HfCuGaAl (space group Pmmm) by HSE => calculated band gap 0.00 eV
Sn4SiGe3 (space group R3m) by HSEsol => calculated band gap 0.00 eV
Ta4CuAg3Al4 (space group P2/m) by HSEsol => calculated band gap 0.00 eV
MgZn7S8 (space group P3m1) by HSE => calculated band gap 3.53 eV
KTaN2 (space group I-42d) by HISS => calculated band gap 4.23 eV; vs experiment: KTaN2 (Pbca): band gap = 2.5 eV (powder, diffuse reflectance)
LiCaBN2 (space group I-4m2) by HSE => calculated band gap 3.54 eV
RuAl5 (space group I4/mcm), same cell size and shape as CoAl5 by r²SCAN => calculated band gap 0.00 eV
ZrNb2Te6 (space group P-31m), same cell size and shape as ZrTi2Te6 by rVV10 => calculated band gap 0.00 eV